{"compound": "Sr2CuNb5O10", "space_group": "Pma2", "method": "HSE06", "calculated E_g^dir [eV]": 2.17}
{"compound": "ordered Cs0.5Na3.5Br", "space_group": "P4/mmm", "method": "optB86b-vdW", "total magnetic moment per atom [Bohr magnetons per atom]": 0.00}
{"compound": "wurtzite ZnO", "space_group": "P63mc", "system": "temperature: 300", "method": "r2SCAN", "lattice thermal conductivity κ_L in the c direction at room temperature from the phonon BTE with the r2SCAN functional [W/m-K]": 53.01, "ratio of lattice thermal conductivity to coefficient of linear thermal expansion at room temperature (r2SCAN) [MW/m]": 11.63, "measured": "thermal conductivity = 54 W/(m K) (single crystal, along c, 300 K)"}
{"compound": "silver bismuth sulphide", "space_group": "Pnma", "method": "HSE06", "calculated band-gap energy [eV]": 1.88, "measured": "AgBiS2 (alloy, Fm-3m): band gap = 0.79 eV (photothermal deflection spectroscopy)"}
{"compound": "NbAl4", "space_group": "Cmcm", "method": "r2SCAN", "crystallographic density D_x [g/cm³]": 4.21, "decomposition energy ΔE_d (compound minus competing phases) [meV/atom]": 105, "cohesive energy [eV/atom]": 4.44, "N(E_F) [per eV per atom]": 0.47}
{"compound": "Na2Li2Zn15", "space_group": "R-3m", "method": "r2SCAN", "total magnetic moment per atom [Bohr magnetons per atom]": 0.00}
{"compound": "YTe3", "space_group": "Cmcm", "method": "r²SCAN+rVV10", "bulk modulus [GPa]": 46}
{"compound": "FeZn3", "space_group": "R-3m", "method": "r²SCAN, from the Fermi surface", "⟨ω_p⟩ [eV]": 2.60}
{"compound": "MgNb2O4", "space_group": "Pnnm", "system": "gap: G0W0, wavelength: 1550, thickness: 500", "method": "G₀W₀@r²SCAN", "calculated E_g (G0W0, target gap for shifting the spectrum) [eV]": 2.22}
{"compound": "Cs6ZnTl6Ge6", "space_group": "R-3", "system": "temperature: 300", "method": "HSE06", "lattice contribution to the thermal conductivity at room temperature, maximum over all directions (Boltzmann transport, HSE06) [W/m-K]": 0.25, "orientation-averaged phonon thermal conductivity at room temperature excluding phonon-isotope scattering (BTE with the HSE06 hybrid functional) [W/m-K]": 0.24, "relative weight of the four-phonon channel in the scattering of phonons that carry heat, from HSE06-based Boltzmann transport at room temperature [%]": 12.1, "Λ_50 at room temperature (phonon BTE, HSE06) [nm]": 21.0, "κ_L along a at room temperature (HSE06, BTE) [W/m-K]": 0.25, "HSE06-BTE κ_l ∥ b at room temperature [W/m-K]": 0.25}
{"compound": "lithium metaaluminate", "space_group": "P-4m2", "system": "temperature: 300, grain: 20", "method": "Boltzmann equation in PET-MAD, on a structure that the potential relaxed and DFT didn't", "average lattice thermal conductivity at room temperature for a grain size of 20 nm (BTE, machine-learning potential) [W/m-K]": 23.96}
{"compound": "ordered SrMg2In0.75Ga0.75Al0.5N4", "space_group": "Pm", "system": "gap: HSE06, wavelength: 193, period: 100, width: 28, height: 150", "method": "Meep, on r²SCAN with the gap of HSE06", "extinction ratio of the wire grid at 193 nm [dB]": 46.8, "transmittance of the wire-grid polariser at a wavelength of 193 nm [%]": 33}
{"compound": "Lu2Cu3Zn8Al6(11-20) surface", "space_group": "R-3m", "method": "r2SCAN", "γ_surf [J/m2]": 1.22}
{"compound": "scandium carbodiimide(01-12) surface", "space_group": "R-3c", "method": "r2SCAN", "γ_surf [J/m2]": 0.55}
{"compound": "NaCa2AlSe4", "space_group": "Pmn21", "method": "r2SCAN", "crystallographic density D_x [g/cm³]": 3.64, "decomposition energy ΔE_d (compound minus competing phases) [meV/atom]": 60, "cohesive energy [eV/atom]": 4.09}
{"compound": "Ti2VMoC4", "space_group": "P63/mmc", "method": "r2SCAN", "modulus of rigidity [GPa]": 210, "Young modulus [GPa]": 512}
{"compound": "GaZr2SbO8", "space_group": "Immm", "method": "r2SCAN", "crystallographic density D_x [g/cm³]": 5.85, "decomposition energy ΔE_d (compound minus competing phases) [meV/atom]": 59, "cohesive energy [eV/atom]": 6.00}
{"compound": "Al2WN4", "space_group": "R-3", "system": "temperature: 300", "method": "r2SCAN", "lattice thermal conductivity κ_L in the c direction at room temperature from the phonon BTE with the r2SCAN functional [W/m-K]": 48.58, "ratio of lattice thermal conductivity to coefficient of linear thermal expansion at room temperature (r2SCAN) [MW/m]": 33.79}
{"compound": "coesite (silicon(IV) oxide)", "method": "G₀W₀@r²SCAN", "calculated minimum direct band gap (G0W0+SOC) [eV]": 9.75, "calculated difference between the direct and fundamental band gaps (G0W0+SOC) [eV]": 0.21}
{"compound": "Ge4Se3", "space_group": "P-31m", "method": "HSE06", "V/N [Å3/atom]": 27.5}
{"compound": "CsGe", "space_group": "P-43n", "system": "temperature: 300", "method": "r2SCAN", "lattice thermal conductivity κ_L in the c direction at room temperature from the phonon BTE with the r2SCAN functional [W/m-K]": 0.32}
{"compound": "2H-tungsten(IV) telluride", "space_group": "P6_3/mmc", "method": "r²SCAN+rVV10", "lattice thermal conductivity along the a axis at room temperature from the Boltzmann transport equation with r2SCAN [W/m-K]": 26.19, "lattice thermal conductivity along the b axis at room temperature (BTE, r2SCAN) [W/m-K]": 26.19, "lattice thermal conductivity κ_L in the c direction at room temperature from the phonon BTE with the r2SCAN functional [W/m-K]": 2.36, "thermal-conductivity-weighted median phonon mean free path at room temperature from r2SCAN BTE calculations [nm]": 123.7, "isotope-pure κ_ph at room temperature, averaged over directions (BTE, r2SCAN) [W/m-K]": 18.77, "relative weight of four-phonon processes in the scattering of heat-conducting phonons at room temperature (r2SCAN Boltzmann transport) [%]": 3.3}
{"compound": "Sc2Ti5Ge2N10", "space_group": "P2/m", "method": "r²SCAN+rVV10", "absolute reflectance anisotropy between polarizations at 633 nm [points]": 12, "imaginary part of the interband dielectric function averaged over 800–2500 nm": 19.4, "mean absorption cross section per unit volume of a small sphere in water at wavelengths from 700 to 1350 nm [μm² per μm³]": 23.6, "mean absorption cross section per unit volume of a small sphere in water at wavelengths from 400 to 700 nm [μm² per μm³]": 14.3}
{"compound": "Cs5SnP3", "space_group": "P2_1/c", "method": "r2SCAN", "modulus of rigidity [GPa]": 8, "Young modulus [GPa]": 21}